Computed values

crystal  symmetry  theory  result  measured
CsYHgSe3  Cmcm  RPBE  lattice constant a 4.374 Å; lattice constant b 16.948 Å; lattice constant c 11.349 Å  a = 4.223, b = 15.839, c = 10.997 Å (153 K, diffraction, on the paper's own axes)
Sm2O3  C2/m  PBE+D3  lattice constant a 14.241 Å; lattice constant b 3.612 Å; lattice constant c 8.856 Å; cell angle β 100.02 degrees  a = 14.16, b = 3.621, c = 8.84 Å (powder X-ray diffraction, on the paper's own axes)
rock-salt RbBr  -  HSE  lattice constant a 6.973 Å  a = 6.85 Å
γ-WAg2O4  Fd-3m, #227  GGA-PBE  lattice constant a 9.483 Å  a = 9.335 Å (powder X-ray diffraction)
W5Si3-type Cr5Si3  -  DFT-LDA  lattice constant a 8.913 Å; lattice constant c 4.491 Å  a = 9.19 Å (tI32)
GdPt  Pnma  r2SCAN+D3  lattice constant a 7.105 Å; lattice constant b 4.477 Å; lattice constant c 5.581 Å  a = 7.088, b = 4.499, c = 5.591 Å (polycrystal, diffraction, on the paper's own axes)
EuLi2GeS4  I-42m, #121  BEEF-vdW  lattice constant a 6.549 Å; lattice constant c 7.931 Å  a = 6.545, c = 7.696 Å
Pt3Li2B  P4332, #212  r2SCAN+D4  lattice constant a 6.769 Å  a = 6.755 Å (filled β-Mn type)
Pb3B3O10N  Pnma, #62  HSE06+D3  lattice constant a 10.285 Å; lattice constant b 7.926 Å; lattice constant c 11.060 Å  a = 10.348, b = 7.891, c = 11.212 Å (293 K, diffraction, on the paper's own axes)
Nd2Zr2O7  Fd-3m  vdW-DF-cx  lattice constant a 10.667 Å  a = 10.678 Å (pyrochlore)
Pb2VO8Se2Cl  P21, #4  GGA-PBEsol  lattice constant a 8.339 Å; lattice constant b 5.280 Å; lattice constant c 10.651 Å; cell angle β 111.69 degrees  a = 8.333, b = 5.317, c = 10.71 Å (single crystal, 293 K, single-crystal X-ray diffraction, on the paper's own axes)
Na2SrGeS4  R3c  OFR2  lattice constant a 23.400 Å; lattice constant c 6.888 Å  a = 23.543, c = 6.946 Å (296 K, diffraction)